DFT results

compound  symmetry  case  lab value  method  remark  result
Al4AsP2Sb  Cm  -  -  PBE  -  arithmetic mean of the Voigt and Reuss shear moduli 39.54 GPa; Young's modulus (Voigt–Reuss–Hill average) 99.44 GPa; highest Γ-point phonon frequency of the simulation cell 414.7 cm⁻¹; excess enthalpy over a mechanical mixture of Cm Al4As3Sb and Cm Al4P3Sb -1.391 meV atom⁻¹
SnSi5C6  P3m1  point defect P_Si (site 5 of 5), 1/15 substitution  -  PBEsol  doubtful: it includes the strain energy of another functional's geometry  substitution energy 2.01 eV
H2FeO2  P-3m1  sheet, 2 layers  -  rev-vdW-DF2  -  magnetization M 0.80 Bohr magnetons per atom
B2 ScAg  Pm-3m  Ti substituting for Sc, 1 in 16  -  MACE-MPA-0 (machine-learned potential)  -  substitution energy 0.97 eV
PtNi  R-3m  -  PtNi (disordered, Fm-3m): saturation moment per atom 0.25 μB (disordered, vibrating sample magnetometer)  PBE  -  magnetization M 0.52 Bohr magnetons per atom
CuLi5O2S  P4/mmm  point defect N_S, 1/4 substitution  -  PBE  -  lattice constant a 3.806 Å; c-axis length 7.631 Å; ⟨d_NN⟩ (dopant site, 12-fold coordination) 2.504 Å; relative change in volume per atom -3.073 %
ZrSn2GeO8  Pm  -  -  HSE06  doubtful: it includes the strain energy of another functional's geometry  excess enthalpy over a mechanical mixture of P2/m Sn3GeO8 and P2/m Zr3GeO8 4.351 meV atom⁻¹
3C-SiC  -  -  volume 10.35 Å³/atom (diffraction)  MS2  -  average volume per atom 10.3 A^3/atom
orthorhombic ZnSb  -  (010) facet, 3.8 Å thick layer  -  PBEsol  -  γ_surf 0.41 J/m^2
MoNbS4  P-3m1  point defect As_S (site 2 of 4), x_As = 12.5%  -  PBE+D3(BJ)  -  average DOS within approximately ±0.4 eV of the Fermi level 0.356 states/eV per atom
AgAu4  R-3m  -  -  EAM (force field)  -  arithmetic mean of the Voigt and Reuss shear moduli 29.66 GPa; Young's modulus (Voigt–Reuss–Hill average) 83.48 GPa; elastic stiffness constant C11 203.6 GPa; elastic stiffness constant C12 132.0 GPa; elastic stiffness constant C13 118.6 GPa; elastic stiffness constant C33 206.5 GPa
AuAsO4  C2/c  point defect Vac_Au^0, 36-atom supercell  -  vdW-DF  -  M_tot per cell 2.999 μ_B; maximum atom-resolved spin moment 0.550 μ_B
hexagonal CdSe  -  point defect I_Se, x_I = 5.56%  -  PBE  -  lattice constant a 4.421 Å; c-axis length 7.242 Å; ⟨d_NN⟩ (dopant site, 4-fold coordination) 3.068 Å; relative change in volume per atom 2.688 %
ZnSrNF  P4/nmm  (100) facet, 3.7 Å thick layer  -  HSE06@PBE  -  EA 1.96 eV
MgCdCl4  C2/m  ultrathin sheet, thickness of 5 layers  -  r2SCAN+D3(BJ)-ATM  -  electron effective mass 0.42 mₑ
Nowotny–Juza ZnLiN  -  -  band gap 1.98 eV (photoacoustic spectroscopy)  HSE06@PBE  -  theoretical VBM–CBM gap 1.92 eV
PtCo3Si4  R3  point defect Ga_Co, 1/12 substitution  -  PBE  doubtful: it includes the strain energy of another functional's geometry  substitution energy 3.23 eV
PtSnS2Se2  P2/m  -  -  rev-vdW-DF2  -  electron effective mass 0.71 mₑ
SnGe4Si  P3m1  (11-20) facet, slab thickness 4.1 Å, H-passivated  -  PET-MAD-S 1.6 (machine-learned potential)  -  surface energy referenced to the bulk and molecular H2 0.361 J/m^2
cubic perovskite MgRbH3  -  point defect Vac_H^0, 40-atom simulation cell, with respect to the elemental phases  -  LDA  doubtful: it includes the strain energy of another functional's geometry  defect formation energy 1.53 eV
TlGaTe2  I4/mcm  (101) surface, 10.5 Å film  -  LAK  -  IP 4.82 eV
LaY  R3m  (11-20) surface, 3.7 Å film  -  PET-OMat-S (machine-learned potential)  -  γ_surf 0.95 J/m^2
BaCl2  -  (10-10) film, about 14 Å thick, with I for the outermost Cl  -  r2SCAN  -  EA 2.66 eV
TiSiN2O  Cc  (010) facet, 5.8 Å thick layer  -  r2SCAN  -  EA 3.08 eV